Task: estimate the DFT (r2SCAN) result for the (0 1 0) surface plane of CrLu3Pr3SbTe (Pnnm, orthorhombic).
Answer: electron work function 3.17 eV

Q: What does DFT (r2SCAN) give for the manganese gallium germanide Mn4Ga3Ge (P4/mmm, tetragonal)?
A: The rigidity modulus is 62 GPa and the elastic modulus is 152 GPa.

Task: estimate the r2SCAN+U result for MnO (manganese(II) oxide) (P-6m2, hexagonal).
Answer: atomic volume 17.2 Å³ per atom
As measured, MnO (Fm-3m) has a volume of 10.96 Å³/atom (diffraction).

Task: estimate the r2SCAN+U result for GdCu2O4 (C2/c).
Answer: rigidity modulus 67 GPa and elastic modulus 178 GPa

Q: What does DFT (r2SCAN) give for AlB2Fe2Ir2Mn2 (Cmmm, orthorhombic) (remark: the magnetic order is undecided)?
A: The total magnetic moment per atom is 1.25 Bohr magnetons per atom.

Q: What does GW (G0W0@r2SCAN) give for O12S4 (P-42_1c, tetragonal)?
A: The theoretical VBM–CBM gap is 9.70 eV.

Task: estimate the DFT (r2SCAN) result for Ag2HfO5Si (P2_12_12_1, orthorhombic).
Answer: theoretical VBM–CBM gap 1.84 eV

Task: estimate the r2SCAN+rVV10 result for Ga2GeTe4 (P1, triclinic).
Answer: theoretical direct gap Eg^dir 0.86 eV

Task: estimate the DFT (r2SCAN) result for the strontium lanthanum zinc oxide SrLa2ZnO5 (P42_12, tetragonal).
Answer: total magnetic moment per atom 0.00 Bohr magnetons per atom

Task: estimate the DFT (r2SCAN) result for the (10-10) surface plane of Ag2FNO3 (P-6m2, hexagonal).
Answer: E_surf 0.04 J/m^2

Q: What does DFT (r2SCAN) give for the potassium sodium chromium hydride K2NaCr3H12 (Pmna, orthorhombic)?
A: The formation energy per atom is -0.16 eV per atom.

Q: What does DFT (r2SCAN) give for NaCl-type scandium monoxide?
A: The theoretical VBM–CBM gap is 0.00 eV.